Task: estimate the PBEsol result for the (001) surface of Al2CuMg (Cmcm) (3.5 Å thin film).
Answer: average nearest-neighbor distance 2.515 angstrom, slab thickness between the outermost nuclei 2.607 angstrom and minimum atomic pair distance r_min 2.476 angstrom

Q: What does EAM (force field) give for the (100) surface of AlCu3 (Pmmn) (4.2 Å thin film)?
A: The surface energy is 1.3 J m-2.

Q: What does PBE give for the (010) surface of TiO2 (Pnma) (5.7 Å thin film)?
A: The ionization energy is 7.8 eV.
Experimentally, TiO2 (anatase, I41/amd) has an ionisation energy of 7.3 eV (valence band maximum relative to vacuum).

Task: estimate the PBEsol+D3(BJ) result for a neutral Ga-on-Sb antisite (site 1 of 3) in Ga2Al2AsSb3 (Pm) (32-atom cell, from the pure elements) (remark: doubtful: it includes the strain energy of another functional's geometry).
Answer: defect formation energy 1.8 eV

Task: estimate the HSE06@PBE result for the (110) surface of GaAs (10.1 Å thin film).
Answer: theoretical energy gap 1.3 eV
As measured, bulk GaAs (F-43m) has a band gap of 1.4 eV (300 K).

Q: What does PBE+D3(BJ) give for VSn2S3Se3 (Cm)?
A: The formation energy from the elements is -0.5 eV atom⁻¹.

Task: estimate the PBE0 result for GaAlAg2Te4 (I-4) (remark: doubtful: it includes the strain energy of another functional's geometry).
Answer: ΔE_mix vs. I-42d AgGaTe2 and I-42d AgAlTe2 0.700 meV atom⁻¹

Q: What does r2SCAN give for BaHfO2S (P4mm)?
A: The theoretical widest gap in the density of states around E_F is 3.398 eV and the theoretical occupied-unoccupied gap is 3.398 eV.

Q: What does PBE give for the (001) surface of bcc Fe (12.9 Å thin film)?
A: The vacuum work function is 3.9 eV.
Experimentally, it has a work function of 4.68 eV (bcc, single crystal, (001) face).

Task: estimate the PBE result for α-ZrSi (Pnma).
Answer: N(E) within ~0.4 eV of E_F 0.320 states/eV per atom

Q: What does WC give for the (110) surface of Ge3Sn (C2/m) (11.9 Å thick hydrogen-passivated film)?
A: The electron affinity χ is 3.9 eV.

Q: What does r2SCAN give for a neutral Si-on-Ge antisite in GeSi4C (P3m1) (24-atom cell)?
A: The N(E) within ~0.4 eV of E_F is 0.093 states/eV per atom.

Task: estimate the vdW-DF-C09 result for the (110) surface of Pd (11.0 Å thin film) (remark: doubtful: it includes the strain energy of another functional's geometry).
Answer: surface energy 2.3 J m-2
Experimentally, Pd (fcc, Fm-3m) has a mean surface energy of 2.1 J/m².

Q: What does PW91 give for the (110) surface of NiCo2Ir (Pmmm) (4.2 Å thin film) (remark: not the ground state)?
A: The N(E) within ~0.2 eV of E_F is 1.450 states/eV per atom, the degree of spin polarisation around E_F is -50.69 % and the largest local spin magnetic moment μ_spin is 1.848 Bohr magnetons.

Task: estimate the PBEsol result for V_{Si}^{0} (next to 4 Si) in GeSi3 (Amm2) (32-atom supercell at +0.75% (11-20) epitaxial strain).
Answer: average outward displacement of the defect's nearest neighbors -0.006 angstrom and greatest distance moved by any host atom 0.332 angstrom

Task: estimate the LDA result for Ga_{Ge} (site 1 of 2) in HfGe2SiO8 (Pmmm) (1 out of 6) (remark: doubtful).
Answer: net spin magnetisation per cell 0.000 Bohr magnetons and largest local spin magnetic moment μ_spin 0.000 Bohr magnetons

Q: What does r2SCAN+D3(BJ)-ATM+SOC give for a nanosheet of TaSe2 (P6_3/mmc) (5-layer slab)?
A: The theoretical energy gap is 0.0 eV.
In the lab, bulk TaSe2 (P63/mmc) shows a band gap of 0 eV (a metal, no gap).

Task: estimate the HSE06+D4 result for the (010) surface of Al2PAs (Cm) (6.0 Å film).
Answer: ionization energy 5.9 eV

Q: What does PBE give for the (11-20) surface of Mo2N (R-3m) (5.8 Å thin film)?
A: The vacuum work function is 4.1 eV.
When Mo2N (phase not stated) is measured, the work function is 5.33 eV.

Task: estimate the r2SCAN result for LiYHfZr (P3m1).
Answer: N(E) within ~0.4 eV of E_F 1.027 states/eV per atom

Task: estimate the PBEsol result for the (11-20) surface of GaInSbAs (R3m) (6.5 Å thin film).
Answer: electron affinity χ 4.6 eV

Task: estimate the PBEsol result for Pb_{Bi} in BiK3O3 (P2_13) (1 out of 4).
Answer: lattice parameter along the a axis 8.356 angstrom, mean distance between the dopant and its 3 nearest neighbours 2.111 angstrom and per-atom volume change ΔV/V_0 0.047 %

Task: estimate the PBE result for the (100) surface of W2MoSi6 (C2/m) (7.9 Å film).
Answer: vacuum work function 4.5 eV

Task: estimate the vdW-DF-cx result for the (100) surface of t-HfO2 (7.1 Å thin film).
Answer: ionization energy 5.7 eV